Simulation summary

Task: estimate the rVV10 result for C₁₀H₂F₄O₂Se (P1̄).
Answer: volume 11.7 Å³/atom

Q: What does DFT-HSE06 give for ZnCN₂ (P6₃/mmc)?
A: The volume is 10.8 Å³/atom.
When ZnCN2 (I-42d) is measured, the volume is 13.16 Å³/atom (293 K, diffraction).

Task: estimate the mBEEF result for Cd₂SiTe₄ (I4̄2m).
Answer: volume 35.8 Å³/atom

Q: What does DFT-r2SCAN give for CoFe₄Ni₃ (C2)?
A: The volume is 11.3 Å³/atom.

Task: estimate the DFT-PBEsol result for In₃S₄ (Fd3̄m).
Answer: volume 23.6 Å³/atom
When In3S4 (Fd-3m) is measured, the volume is 22.02 Å³/atom (diffraction).

Task: estimate the MACE-MPA-0 (machine-learned potential) result for Au3Cu (P63/mmc).
Answer: volume 16.8 Å³/atom
In experiments on Au3Cu (Pm-3m), the volume is 17.07 Å³/atom (diffraction).

Q: What does DFT-PBEsol give for NbGa2O4 (Imma)?
A: The volume is 11.4 Å³/atom.

Task: estimate the DFT-r2SCAN result for MnNi₂Zn (R3̄m) (remark: not the ground state).
Answer: volume 11.9 Å³/atom

Q: What does DFT-PBEsol give for Mn₅Fe₂Co₃ (P4/mmm)?
A: The volume is 10.9 Å³/atom.

Q: What does MACE-MPA-0 (machine-learned potential) give for NbCo (P2/m)?
A: The volume is 14.3 Å³/atom.

Task: estimate the DFT-r2SCAN result for Sr₂CuZn₂Sb₃ (P6₃/mmc) (pressurized to 2 GPa).
Answer: volume 25.9 Å³/atom

Q: What does optPBE-vdW give for Y₂Fe₂In (Cmmm) (-1.6% biaxial strain parallel to (010))?
A: The volume is 20.7 Å³/atom.

Task: estimate the PET-MAD-S 1.6 (machine-learned potential) result for Mg₅BeNiSe₈ (Immm).
Answer: volume 20.4 Å³/atom

Task: estimate the DFT-HSE06 result for C₄H₁₂I₄N₂ (P1̄) (pressurized to 4 GPa).
Answer: volume 12.3 Å³/atom
Experimentally, C4H12I4N2 (P-1) at ambient pressure has a volume of 14.74 Å³/atom (295 K, diffraction).

Task: estimate the r2SCANh result for tetragonal InTe (-0.8% biaxial strain parallel to (100)).
Answer: volume 32.9 Å³/atom
As measured, unstrained InTe (Fm-3m) has a volume of 29.22 Å³/atom (diffraction).

Task: estimate the PET-MAD-S 1.6 (machine-learned potential) result for Mo₃Ru₃AgAl (Pmm2).
Answer: volume 15.0 Å³/atom

Q: What does DFT-r2SCAN give for Sc3PtAu2 (P4/mmm)?
A: The volume is 18.8 Å³/atom.

Q: What does HSE06+D3(BJ) give for C₃H₅N₅ (P2₁/c)?
A: The volume is 9.1 Å³/atom.
In the lab, C3H5N5 (P21/c) shows a volume of 9.01 Å³/atom (298 K, diffraction).

Q: What does DFT-r2SCAN give for gamma-CuBr (F4̄3m)?
A: The volume is 22.6 Å³/atom.
Experimentally, CuBr (F-43m) has a volume of 23.03 Å³/atom (diffraction).

Task: estimate the SCAN result for antifluorite Mg2Ge (Fm-3m).
Answer: volume 21.4 Å³/atom

Task: estimate the MACE-MPA-0 (machine-learned potential) result for Cr₅NiTe₈ (P2/m).
Answer: volume 23.9 Å³/atom

Task: estimate the DFT-r2SCAN result for KRb₅Ag₂Br₄ (C2/m) (-0.75% strain applied along the [100] axis).
Answer: volume 42.3 Å³/atom

Task: estimate the vdW-DF3-opt1 result for TaW₂ (P6₃/mmc).
Answer: volume 17.2 Å³/atom

Task: estimate the DFT (LDA) result for HfTa (Pm3̄m) (-1.5% biaxial strain parallel to (001)).
Answer: volume 18.5 Å³/atom

Task: estimate the DFT-r2SCAN result for WTi₂Al₃ (Amm2) (-2.4% strain applied along the [001] axis).
Answer: volume 15.6 Å³/atom

Task: estimate the rVV10 result for C3H6N8 (P-1) (at 0.5 GPa).
Answer: volume 8.3 Å³/atom
Measurements on C3H6N8 (P-1) at ambient pressure find a volume of 8.57 Å³/atom (150 K, diffraction).

Task: estimate the PET-OMat-S (machine-learned potential) result for MgCdSeTe (P3m1).
Answer: volume 32.0 Å³/atom

Q: What does DFT-r2SCAN give for ordered PbTe₀.₅S₀.₅ (P4/mmm)?
A: The volume is 31.1 Å³/atom.

Q: What does rigid-ion Morse (force field) give for Li2ZnTi3O8 (P213) (+1.6% biaxial strain in the (001) plane)?
A: The volume is 10.7 Å³/atom.

Task: estimate the r2SCAN+D3(BJ) result for C₈H₄N₂Se₂ (P2₁/c) (pressurized to 0.5 GPa).
Answer: volume 11.8 Å³/atom

Q: What does AM05 give for FeCo₂InN (P4/mmm)?
A: The volume is 10.9 Å³/atom.

Task: estimate the mBEEF result for AgCuAl₂Te₄ (I4̄).
Answer: volume 28.7 Å³/atom